Simulation summary

r2SCAN+rVV10 predicts that C7H4EuO5P (Pna21, orthorhombic) has a site-resolved magnetic moment (Eu) of 5.94 μB.
r2SCAN+U predicts that CeAcB2O6 (C2/c, monoclinic) has a site-resolved magnetic moment (Ce) of 0.94 μB.
In the lab, Ni (Fm-3m) shows an ordered moment of 0.62 μB (for Ni, neutron scattering). DFT (r2SCAN) predicts that fcc Ni has a site-resolved magnetic moment (Ni) of 0.81 μB.
r2SCAN+rVV10 gives EuK2SiSe5 (P21/c, monoclinic) a site-resolved magnetic moment (Eu) of 6.83 μB.
r2SCAN+U predicts that UW3O11 (Pmma) has a site-resolved magnetic moment (U) of 0.82 μB.
r2SCAN+U predicts that NaNiN2O6 (R-3, rhombohedral) has a site-resolved magnetic moment (Ni) of 1.60 μB and a site-resolved magnetic moment (N) of -0.14 μB.
r2SCAN+rVV10 gives NiTaTe2 (P3m1, trigonal) a site-resolved magnetic moment (Ni) of 0.09 μB and a site-resolved magnetic moment (Ta) of 0.27 μB.
r2SCAN+rVV10 predicts that VTi3Te6 (R-3, rhombohedral) has a site-resolved magnetic moment (V) of 2.35 μB and a site-resolved magnetic moment (Te) of -0.08 μB.
r2SCAN+rVV10 predicts that PuLi2Cs3Cl9 (P-3m1, trigonal) has a site-resolved magnetic moment (Pu) of 3.85 μB.
DFT (r2SCAN) predicts that RhY3 (Cmcm, orthorhombic) has a site-resolved magnetic moment (Rh) of 0.05 μB.
r2SCAN+rVV10 gives C8H10FeN4O6S2 (P-1, triclinic) a site-resolved magnetic moment (Fe) of 3.39 μB.
r2SCAN+rVV10 gives Np2BaS4 (Cmcm, orthorhombic) a site-resolved magnetic moment (Np) of 3.59 μB.